Computed values

We ran r2SCAN on monoclinic Y5Ta2O12 [C2/m] and found that its bulk modulus is 164 GPa.
When pyrochlore iridate Y2Ir2O7 is calculated with HSE06, the calculated band gap is 0.0 eV. In experiments on Y2Ir2O7 (Fd-3m), the band gap is 0.4 eV (optical conductivity at low temperature).